Computed values

DFT (r2SCAN) run on orthorhombic GaAlAsSb [No. 25], carbon substitutional on arsenic (CAs), 1 in every 8 substituted finished: calculated widest DOS gap near the Fermi level EF = 0.395 eV, calculated energy separation between the highest filled and lowest empty states = 0.000 eV
DFT-PBE run on trigonal Si6GeC5 [No. 157], neutral antisite germanium on the carbon sublattice (GeC) (site 1 of 2), simulation box of 36 atoms finished: average displacement of first-nearest-neighbor atoms away from the defect site = 0.295 Å, maximum host-atom displacement Δr_max = 0.328 Å
DFT-PBE run on monoclinic GaAl2N2As [No. 4] finished: ε(0) = 14.0
DFT-PBE run on hexagonal tantalum niobium nitride (TaNbN2) [No. 187] finished: ΔHf = -1.11 eV/atom
SevenNet-0 (machine-learned potential) run on corundum-type titanium sesquioxide, (0001) face, 9.3 Å thin film finished: surface energy σ = 1.12 J m-2
DFT-PBE run on tetragonal Ru-Rh-Co-Al compound Ru2RhCoAl4 [No. 123], molybdenum substitutional on ruthenium (MoRu), x_Mo = 25% finished: a = 5.955 Å, c lattice constant = 3.014 Å, average of the 8 shortest interatomic distances from the doping site = 2.654 Å, per-atom volume change ΔV/V0 = 2.197 %
DFT (LDA) run on rhombohedral Al2O3 (aluminium oxide) [No. 148], (11-20) face, 9.7 Å thin film (remark: doubtful: it includes the strain energy of another functional's geometry) finished: surface energy σ = 2.25 J m-2 [expt.: Al2O3 (phase not stated): mean surface energy = 0.905 J/m² (polycrystal)]
DFT-PBEsol run on cubic HfSiO4 (hafnium orthosilicate) [No. 216], silver substitutional on silicon (AgSi), 1 in every 4 substituted finished: average of the 4 shortest interatomic distances from the doping site = 1.940 Å
rSCAN run on BaPtSb [P-6m2], Pb substituting for Sb, 1 in 8 (remark: doubtful: it includes the strain energy of another functional's geometry) finished: substitutional energy = 1.27 eV
DFT-PBEsol run on tetragonal CuO (copper(II) oxide) [No. 131], (101) face, 5.0 Å thin film finished: electron work function = 5.61 eV [expt.: CuO (C2/c): work function = 5.34 eV (photoemission)]
HSE06@PBE run on zincblende cadmium(II) selenide [No. 216], neutral selenium-site vacancy (VSe), simulation box of 32 atoms finished: calculated widest DOS gap near the Fermi level EF = 1.676 eV, calculated energy separation between the highest filled and lowest empty states = 1.676 eV [expt.: undoped CdSe (sphalerite, F-43m): band gap = 1.7 eV (300 K, direct)]
LDA (VWN) run on CdCl2-type nickel diiodide, free-standing 2D crystal, 1 layer thick (remark: not the ground state) finished: largest local magnetic moment (spin contribution) = 1.188 Bohr magnetons
DFT-PBE run on orthorhombic titanium nickel germanide (TiNiGe2) [No. 31] finished: electronic DOS in a window of about ±0.2 eV centered on the Fermi energy = 0.415 states/eV per atom
DFT-PBEsol run on InGaSb2 [P3m1], (11-20) surface, 6.7 Å film finished: mean nearest-neighbour distance = 2.684 Å, vertical distance between the film's topmost and bottommost nuclei = 5.105 Å, min. internuclear distance = 2.618 Å
DFT-PBEsol run on AlNbO4 [Pbcn], Zn substituting for Al, 1 in 8 finished: substitutional energy = 6.02 eV
DFT-PBE run on rhombohedral Mn2NF [No. 166], oxygen substitutional on fluorine (OF), 1 in every 7 substituted (remark: not the ground state) finished: substitutional energy = -0.30 eV
DFT (LDA) run on Ru (ruthenium metal), slab model of the (10-10) surface, t ≈ 12 Å, outermost Ru atoms replaced with Cu finished: electronic DOS in a window of about ±0.2 eV centered on the Fermi energy = 1.025 states/eV per atom
hybrid DFT (HSE06) run on ZnGeN2 [R3m], (11-20) surface, 9.7 Å film finished: E_vac − E_VBM = 6.07 eV
DFT (r2SCAN) run on orthorhombic manganese vanadium oxide (MnVO4) [No. 65] finished: electronic DOS in a window of about ±0.4 eV centered on the Fermi energy = 0.256 states/eV per atom, spin polarisation in the vicinity of the Fermi level = 84.36 %, largest local magnetic moment (spin contribution) = 2.638 Bohr magnetons
HSE06@PBE run on monoclinic indium aluminum gallium selenide (InAl2GaSe6) [No. 8], free-standing 2D crystal, 1 layer thick (remark: doubtful) finished: E_vac − E_VBM = 6.15 eV
DFT (LDA) run on rhombohedral ZrCl (zirconium(I) chloride) [No. 166] finished: V/N = 21.1 Å³ per atom [expt.: volume = 22.37 Å³/atom (diffraction)]
LAK run on Mg2Sc [P63/mmc], neutral Ar interstitial, 24-atom cell, Mg-rich (remark: doubtful: it includes the strain energy of another functional's geometry) finished: formation enthalpy = 4.97 eV
DFT-PBE run on trigonal Cd3S2Se [No. 156], (11-20) face, 4.3 Å thin film finished: EA = 3.89 eV
DFT-PBEsol run on cubic Mg4SnSiO8 [No. 216] finished: Hill-averaged shear modulus GH = 81.34 GPa, Hill-averaged Young's modulus = 208.7 GPa, highest phonon frequency at q = 0 for the cell used in the calculation = 777.9 cm⁻¹, enthalpy of mixing ΔH_mix from the Fd-3m end members Mg2SiO4 and Mg2SnO4 = 30.84 meV/atom